{"formula": "Br1 Cr1 S1", "sg": "C2/m, monoclinic", "experimental value": "Br1 Cr1 S1 (orthorhombic layered van der Waals, Pmmn): saturation moment per atom = 0.9167 μB (single crystal, in a saturating field, magnetization)", "xc": "TPSSh", "total magnetic moment per atom [μB/atom]": 1.00}
{"formula": "Br5 Cl1 Rb2 Sn1", "sg": "I4mm, tetragonal", "xc": "GGA-PBEsol", "atomic volume [Å³/atom]": 32.7}